Q: What does optB88-vdW give for trigonal TaW3Se4Te4 (space group #156)?
A: The density of states within about 0.4 eV of the Fermi level is 0.221 states/eV per atom.

Q: What does RPBE give for a neutral vacant O site (site 1 of 2) in tetragonal LuSi2TaO8 (space group #82) (supercell of 24 atoms)?
A: The computed widest gap near the Fermi level is 1.734 eV and the computed gap between filled and empty levels is 1.734 eV.

Task: estimate the MACE-MPA-0+D3(BJ) (machine-learned potential) result for a neutral H interstitial in triclinic ordered Sb2Te2.5Se0.5 (space group #1) (30 atoms per supercell, pure elements as reference).
Answer: formation energy 0.53 eV

Q: What does PBE+D3(BJ) give for monoclinic Bi4Se3SCl4 (space group #6)?
A: The formation energy is -0.74 eV per atom.

Task: estimate the vdW-DF2 result for a N atom occupying an O lattice site (site 3 of 6) in trigonal CuZnO2 (space group #156) (1 of 18 replaced).
Answer: density of states within about 0.4 eV of the Fermi level 0.730 states/eV per atom

Task: estimate the PET-OMat-S (machine-learned potential) result for cubic Hf4C3N (space group #221).
Answer: energy of mixing from HfN and HfC in the Fm-3m structure -61.38 meV/atom

Q: What does r2SCAN give for an ultrathin sheet of trigonal ZrAsBr (space group #156) (1-layer) (remark: doubtful)?
A: The ionization energy is 5.45 eV.

Q: What does optB88-vdW give for a Sc atom occupying a Hf lattice site in monoclinic HfSnS4 (space group #10) (at +1.5% equibiaxial strain parallel to the (100) plane ({0001} in the hexagonal setting), 1 of every 4 replaced)?
A: The substitution energy is 0.37 eV.

Q: What does r2SCAN give for A15 Cr3Pt (space group #223)?
A: The density of states within about 0.4 eV of the Fermi level is 1.317 states/eV per atom.

Q: What does HSE06@PBE give for WSSe (space group R3m)?
A: The computed band gap is 1.24 eV.
When WSSe (R3m) is measured, the optical gap is 1.77 eV (film, 1 layer, 295 K, micro-photoluminescence peak).

Q: What does LDA give for a Ge atom occupying a Ga lattice site in tetragonal Ag2InGaTe4 (space group #82) (1 of 4 replaced) (remark: doubtful)?
A: The substitution energy is 1.12 eV.

Task: estimate the LDA result for the (10-10) surface of CaMgS2 (space group R-3m) (5.6 Å film).
Answer: surface energy 1.14 J/m²

Task: estimate the r2SCAN result for rhombohedral Li2TaNbO6 (space group #146).
Answer: computed widest gap near the Fermi level 4.557 eV and computed gap between filled and empty levels 4.557 eV

Q: What does r2SCAN give for orthorhombic AlIn2Ga3Sb6 (space group #21)?
A: The density of states within about 0.4 eV of the Fermi level is 0.359 states/eV per atom.

Task: estimate the WC result for a (010)-oriented orthorhombic Ge2N2O surface (space group #36) (8.8 Å thick film).
Answer: computed smallest direct gap 1.700 eV

Q: What does MACE-MPA-0 (machine-learned potential) give for MnFeNi2 (space group Pmmm) (remark: doubtful: it relaxed to a cell whose proportions differ from the given one's by over 8%)?
A: The shear modulus (Hill average) is 88.98 GPa, the Young's modulus (Hill average) is 223.6 GPa, the Poisson's ratio (Hill average) is 0.257, the longitudinal speed of sound in a polycrystal is 5.763 km/s, the transverse speed of sound in a polycrystal is 3.297 km/s and the elastic Debye temperature is 482.2 K.

Task: estimate the PW91 result for a (010) film of TaW (about 9 Å thick ({110} on the underlying cubic axes), with Mo for the outermost Ta).
Answer: density of states within about 0.2 eV of the Fermi level 0.700 states/eV per atom

Q: What does PBE+D3 give for a sheet of BiSbI6 (space group R3) (1 layer) (remark: doubtful: it includes the strain energy of another functional's geometry)?
A: The formation energy is -0.64 eV per atom.

Q: What does PBE give for a (100)-oriented tetragonal TiFeSb4 surface (space group #97) (10.0 Å thick film)?
A: The work function is 4.64 eV.

Task: estimate the PBE result for monoclinic ordered Hf0.5Zr2.5N2 (space group #6).
Answer: volume 14.5 Å³ per atom

Q: What does PBE+D3(BJ) give for a P atom occupying an O lattice site (site 4 of 4) in monoclinic ordered Mg0.875Zn0.125O (space group #10) (1 of 16 replaced)?
A: The computed widest gap near the Fermi level is 1.504 eV and the computed gap between filled and empty levels is 0.000 eV.

Task: estimate the rSCAN result for the (110) surface of Li3Au (space group Fm-3m) (13.2 Å film) (remark: doubtful: it includes the strain energy of another functional's geometry).
Answer: surface energy 0.62 J/m²

Q: What does PET-OMAD-S (machine-learned potential) give for a (110)-oriented chalcopyrite CuGaSe2 surface (space group #122) (10.1 Å thick film)?
A: The surface energy is 0.38 J/m².

Q: What does PBEsol give for a (10-10)-oriented wurtzite InSb surface (4.0 Å thick film)?
A: The computed smallest direct gap is 1.382 eV.
As measured, bulk InSb (ZnS type, F-43m) has a band gap of 0.17 eV (298 K).

Q: What does WC give for a (100)-oriented tetragonal WGeSi surface (space group #107) (8.2 Å thick film)?
A: The work function is 4.73 eV.

Task: estimate the LDA result for orthorhombic CdZnGeO4 (space group #51).
Answer: volume 11.4 Å³ per atom

Q: What does rev-vdW-DF2 give for an ultrathin sheet of rhombohedral GeCrTe3 (space group #148) (1-layer)?
A: The cleavage energy is 0.32 J/m².

Task: estimate the vdW-DF-cx result for the (001) surface of Co3Cu2 (space group Immm) (6.3 Å film) (remark: doubtful: it includes the strain energy of another functional's geometry).
Answer: surface energy 2.56 J/m²

Q: What does HSE06 give for tetragonal HfZrTi2O8 (space group #119)?
A: The computed smallest direct gap is 5.032 eV.

Task: estimate the r2SCAN result for tetragonal ordered PbSe0.5Te0.5 (space group #123).
Answer: lattice constant a 4.505 Å, lattice constant c 6.372 Å, density 7.975 g/cm³, mean distance to the nearest neighbour 3.185 Å and mean distance from Se to its 6 nearest neighbours 3.186 Å

Task: estimate the PBEsol result for a (001)-oriented cubic ZrGe surface (space group #225) (21.6 Å thick film).
Answer: density of states within about 0.2 eV of the Fermi level 0.207 states/eV per atom

Q: What does HSEsol give for 2H-SnS2 ((0001) biaxial strain, ε∥ = -2.4%)?
A: The computed widest gap near the Fermi level is 2.165 eV and the computed gap between filled and empty levels is 2.165 eV.
Experiment gives unstrained SnS2 (P-3m1) a band gap of 2.28 eV (single crystal, XPS and inverse photoemission).